Calculated properties

Experimentally, Co3Al2Si3O12 (Ia-3d) has a volume of 9.41 Å³/atom (diffraction).
Q: What does r²SCAN give for Co3Al2Si3O12 (space group Ia-3d)?
A: The average volume per atom is 9.3 A^3/atom.

Q: What does HSE06 give for HfMo2 (space group Fd-3m)?
A: The net magnetization is 0.00 μB per atom.

In experiments on BrK (Fm-3m), the Debye temperature is 177 K (calorimetric, low-temperature limit).
Q: What does B3LYP give for rock-salt BrK?
A: The Debye temperature (ΘD) is 170 K.

Q: What does HSE06 give for β-AlF6K3 (space group No. 87)?
A: The calculated minimum vertical gap between the valence and conduction bands is 8.70 eV.

Measurements on Ba5Nb4O15 (P-3m1) find a smallest direct gap of 3.9 eV (powder, diffuse reflectance).
Q: What does HSEsol give for hexagonal perovskite Ba5Nb4O15?
A: The calculated minimum vertical gap between the valence and conduction bands is 4.25 eV.

Measurements on Ga4Mn (Im-3m) find a = 5.596 Å (cubic PtHg4 type, 300 K, powder X-ray diffraction).
Q: What does rev-vdW-DF2 give for Ga4Mn (space group No. 229)?
A: The cell parameter a is 5.578 Å.

As measured, CsSc(SeO3)2 (Pnma) has a volume of 17.12 Å³/atom (298 K, diffraction).
Task: estimate the LAK result for CsSc(SeO3)2 (space group Pnma).
Answer: average volume per atom 17.5 A^3/atom

Measurements on KTaO3 (Pm-3m) find a smallest direct gap of 4.15 eV (295 K, spectroscopic ellipsometry).
Q: What does mBJ give for KTaO3 (space group Pm-3m) (on the r2SCAN structure)?
A: The calculated minimum vertical gap between the valence and conduction bands is 4.28 eV.

Task: estimate the PBE result for GeMnRu2 (space group No. 225).
Answer: average volume per atom 13.5 A^3/atom

As measured, B12Zr (Fm-3m) has a = 7.408 Å.
Task: estimate the rev-vdW-DF2 result for B12Zr (space group No. 225).
Answer: cell parameter a 7.392 Å

Task: estimate the rev-vdW-DF2 result for MnPSe3 (space group No. 148).
Answer: formation enthalpy -0.24 eV per atom

Task: estimate the LDA result for half-Heusler TiCoSb (space group F-43m).
Answer: formation enthalpy -0.76 eV per atom

When Ag2CrO4 (Pnma) is measured, the band gap is 1.75 eV.
Q: What does r2SCAN with its own U and V give for orthorhombic Ag2CrO4 (based on the r2SCAN crystal structure)?
A: The calculated band gap is 2.13 eV.

Q: What does PBE0 give for YVO4 (space group I41/amd) (remark: the highest of several in any direction)?
A: The LO(Γ) frequency is 993 1/cm.

As measured, Cl4Te (C2/c) has a cohesive energy of 2.11 eV per atom (heats of formation).
Task: estimate the r2SCAN+rVV10 result for Cl4Te (space group No. 15).
Answer: energy of cohesion 2.35 eV per atom

Task: estimate the r²SCAN result for 1T-NiTe2.
Answer: spin moment at the Ni site 0.00 μB

Q: What does PBE0 give for BaLa2In2S7 (space group Pbam) (on the r2SCAN structure)?
A: The calculated minimum vertical gap between the valence and conduction bands is 2.91 eV.

Task: estimate the B3LYP result for FeLa4Sb2Se10 (space group No. 57).
Answer: calculated minimum vertical gap between the valence and conduction bands 2.27 eV

As measured, CdP2Si (I-42d) has a band gap of 2.2 eV (chalcopyrite, 0 K).
Task: estimate the B3LYP result for CdP2Si chalcopyrite.
Answer: calculated band gap 2.67 eV

Experiment gives LaRh2 (Fd-3m) a volume of 18.49 Å³/atom (diffraction).
Q: What does r2SCAN+D4 give for C15 LaRh2?
A: The average volume per atom is 18.5 A^3/atom.

Task: estimate the r²SCAN result for scheelite-type PbWO4 (space group I41/a).
Answer: aggregate shear modulus 26.7 GPa, polycrystalline Young's modulus E 71.6 GPa, polycrystalline Poisson's ratio ν 0.342, elastic modulus C11 114 GPa, elastic modulus C12 70.2 GPa and elastic modulus C13 53.9 GPa

Task: estimate the r2SCAN0 result for matlockite-type SrClF (space group P4/nmm).
Answer: formation enthalpy -3.67 eV per atom

Measurements on NiO (Fm-3m) find a bulk modulus of 189 GPa.
Task: estimate the vdW-DF2 result for rock-salt NiO.
Answer: bulk modulus B 165 GPa

When LiN3 (C2/m) is measured, a = 5.627, b = 3.319, c = 4.979 Å (on the paper's own axes).
Task: estimate the r²SCAN result for LiN3 (space group No. 12).
Answer: cell parameter a 5.549 Å, unit cell dimension b 3.298 Å and length of lattice vector c 4.853 Å

In experiments on EuGeS4Zn (Fddd), a = 12.234, b = 20.398, c = 20.682 Å (296 K, diffraction, on the paper's own axes).
Task: estimate the RPBE result for EuGeS4Zn (space group No. 70).
Answer: cell parameter a 12.471 Å, unit cell dimension b 20.919 Å and length of lattice vector c 21.122 Å

Measurements on Ga4Se7Sn (Pc) find a = 7.577, b = 6.666, c = 13.023 Å (293 K, X-ray diffraction, on the paper's own axes).
Task: estimate the LAK result for Ga4Se7Sn (space group No. 7).
Answer: cell parameter a 7.774 Å, unit cell dimension b 6.829 Å, length of lattice vector c 13.365 Å and lattice angle β 106.13 °

Task: estimate the r²SCAN result for orthorhombic GePd.
Answer: formation enthalpy -0.42 eV per atom

As measured, Cl4Cs2Cu (I4/mmm) has a saturation moment per atom of 0.1457 μB (along c, 2 K, magnetometry).
Task: estimate the optB88-vdW result for Cl4Cs2Cu (space group No. 62) (remark: in its own antiferromagnetic order).
Answer: net magnetization 0.00 μB per atom

In the lab, K3SbS4 (Cmc21) shows a volume of 29.12 Å³/atom (diffraction).
Q: What does r2SCAN+D3 give for K3SbS4 (space group Cmc21)?
A: The average volume per atom is 28.3 A^3/atom.

In experiments on O3TiY (Pnma), a = 5.679 Å (293 K, diffraction, on the paper's own axes).
Task: estimate the vdW-DF3-opt2 result for perovskite O3TiY.
Answer: cell parameter a 5.677 Å, unit cell dimension b 7.608 Å and length of lattice vector c 5.296 Å

Task: estimate the HSEsol result for KOH (space group P21/c).
Answer: calculated minimum vertical gap between the valence and conduction bands 5.64 eV

Experiment gives GaLaO3 (Pnma) a bulk modulus of 172 GPa (isothermal equation of state from diffraction to 2.2 GPa).
Q: What does BEEF-vdW, under hydrostatic pressure give for orthorhombic perovskite GaLaO3?
A: The bulk modulus B is 146 GPa.